Simulation summary

crystal & symmetry & case & method & remark & result & experiment \\
\hline
thortveitite-type Mg2As2O7 & C2/m & - & an optimally tuned hybrid (PBE-based, with a spin-orbit correction) & - & calculated difference between the minimum direct gap and the fundamental gap with the optimally tuned hybrid functional 0.00 eV & - \\
Ca6Lu4CoNi15GaSi3 & P-1 & (100) surface & RPBE & - & DFT-RPBE adsorption energy E$_{ad}$ of molecularly adsorbed N$_{2}$ -1.42 eV & - \\
Ba$_{20}$Ca$_{20}$Mg$_{19}$Si$_{3}$P$_{38}$ & No. 8 & no spin & LAK & - & mean atomic volume 27 Å³/atom & - \\
Ta$_{6}$Ru$_{6}$AsTe$_{23}$ & No. 8 & - & r2SCAN & - & mean atomic volume 27 Å³/atom & - \\
YRuSi & P4/nmm & - & r2SCAN, from the Fermi surface & - & ⟨ħω_p⟩ 3.45 eV & - \\
La$_{6}$MoO$_{12}$ & No. 148 & - & r2SCAN & - & bulk modulus 130 GPa & - \\
MgO & - & - & r2SCAN+U & - & mean atomic volume 9 Å³/atom & volume 9.34 Å³/atom (diffraction) \\
Lu$_{2}$Ti$_{3}$O$_{7}$S$_{2}$ & No. 11 & - & r2SCAN & no self-trapped carrier was found & energy gain on self-trapping of an excess electron 0.00 eV & - \\
Y$_{5}$Te$_{4}$Se$_{4}$ & No. 10 & (001) slab & r2SCAN+rVV10 & - & surface energy per unit area 0.1 J m⁻² & - \\
Ca$_{2}$Ni$_{3}$O$_{8}$ & No. 166 & - & r2SCAN+U+rVV10 & - & net spin moment 0.0 μ_B/atom & - \\
Cu$_{2}$GaAlO$_{4}$ & No. 166 & - & r2SCAN & - & net spin moment 0.0 μ_B/atom & - \\
AcTaO$_{4}$ & No. 36 & - & HSE06 & - & calculated smallest valence-to-conduction band separation at the same k-point 4.93 eV; calculated band gap with SOC 4.75 eV; density 9.20 g/cm³; energy relative to the most stable decomposition products -79 meV atom⁻¹ & - \\
Ba$_{2}$RuH$_{6}$ & No. 225 & (111) slab & r2SCAN+rVV10 & - & IP 2.9 eV & - \\
LaSc(BO3)2 & P21/m & - & r2SCAN & - & net spin moment 0.0 μ_B/atom & - \\
Rh$_{3}$Pt$_{4}$As$_{8}$P$_{6}$ & No. 14 & (100) slab, slab: large & r2SCAN & - & E$_{ads}$ of CO (r2SCAN) -1.06 eV & - \\
Ru2HfAl & Fm-3m & (331) surface & r2SCAN & - & surface energy per unit area 2.5 J m⁻² & - \\
Ag$_{2}$GeTe$_{2}$S & No. 36 & - & r2SCAN+rVV10 & - & ΔH$_{f}$ -0.1 eV/atom & - \\
Tl4TiO4 & I-4 & (110) surface & r2SCAN & - & surface energy per unit area 0.2 J m⁻² & - \\
Zr3Ge2N2 & R-3m & - & r2SCAN & - & mean atomic volume 15 Å³/atom & - \\
ZrTiFeNiSb$_{2}$ & No. 11 & - & r2SCAN+rVV10 & - & ΔH$_{f}$ -0.5 eV/atom & - \\
NaCu$_{5}$S$_{3}$ & No. 182 & element: Cu, temperature: 600, vacancies: 0 & PET-MAD corrected by r2SCAN, by classical dynamics & - & Arrhenius activation energy of copper diffusivity in the pristine bulk crystal from MD simulations using a DFT-corrected machine-learning potential 0.99 eV & - \\
Pd$_{4}$Pt$_{2}$Au$_{3}$Bi & No. 139 & - & r2SCAN+rVV10 & - & mean atomic volume 16 Å³/atom & - \\
AgCuIn$_{2}$Se$_{4}$ & No. 82 & - & r2SCAN & - & bulk modulus 56 GPa & - \\
Pb$_{13}$Bi$_{10}$Te$_{15}$ & No. 160 & - & r2SCAN+rVV10 & - & mean atomic volume 34 Å³/atom & - \\